L21 Rh2MnGe by DFT (PBEsol) -> volume per atom 13.6 Å³/atom
Sn2SeTe (space group R-3m), [1-100], [0001] shear strain component = +6.75% by PET-OMat-S (machine-learned potential) -> total energy per atom referenced to zero strain 17.62 meV per atom, shearing stress 2.833 GPa
Hf2TaC3 (space group P-3m1) by MS2 -> volume per atom 11.8 Å³/atom
Sn2YKO6 (space group P4/mmm) by DFT (PBE) -> directional harmonic mean hole mass ⟨1/mh*⟩⁻¹ 1.701 m_0
NbTaLi2O6 (space group P4/m), pressure: 6 GPa by MACE-MPA-0 (machine-learned potential) -> volume per atom 11.3 Å³/atom
ZrTa3Si4 (space group Pmm2), at 8 GPa by DFT-LDA -> largest Si–ligand distance in the first coordination shell 2.929 Å, volume strain εV -5.496 %
AlF3 (space group Pm-3m), (001) in-plane biaxial strain of -3% by PET-MAD-S 1.6 (machine-learned potential) -> volume per atom 11.0 Å³/atom [lab value: unstrained AlF3 (R-3c): volume = 10.90 Å³/atom (diffraction)]
ZrHf4C2N3 (space group Imm2), (001) in-plane biaxial strain of -1.5% by DFT (PBE) -> volume per atom 11.9 Å³/atom
Zn4AgMn3 (space group Cmmm), using the Mn3CuZn4 cell parameters by WC -> average DOS within approximately ±0.2 eV of the Fermi level 0.637 states/eV per atom, DOS spin polarization near EF -41.56 %, maximum site-projected spin moment 2.927 μ_B
CdI2, two-dimensional (2D) nanosheet by DFT (PBE) -> directional harmonic mean hole mass ⟨1/mh*⟩⁻¹ 0.757 m_0
Sc2BN3 (space group C2/m) by PET-OMAD-S (machine-learned potential) -> G_VRH 80.65 GPa, VRH-averaged elastic modulus E 201.5 GPa
In2Si2O7 (space group C2/m), (100) in-plane biaxial strain of +2.25% by HSE06@PBE -> calculated minimum direct band gap 4.168 eV